First-principles data

| compound | symmetry | case | method | result | observed |
|---|---|---|---|---|---|
| rhombohedral CoMn3Cs2F12 | R-3m, #166 | - | r2SCAN | largest spin moment on one atom 4.280 μB | - |
| rhombohedral NdNaS2 | R-3m, #166 | (0001) in-plane biaxial strain of -1% | r2SCAN0+D4 | largest spin moment on one atom 2.987 μB | - |
| wolframite WNiO4 | - | -3% biaxial (100) strain at constant perpendicular cell length | PBEsol | largest spin moment on one atom 1.466 μB; mean in-plane stress, positive in tension -15.06 GPa | unstrained WNiO4 (P2/c): ordered moment 2.25 μB (single crystal, for Ni, single-crystal neutron diffraction) |
| G-phase Ni16Ta6Ge7 | - | - | PBE | largest spin moment on one atom 0.000 μB | - |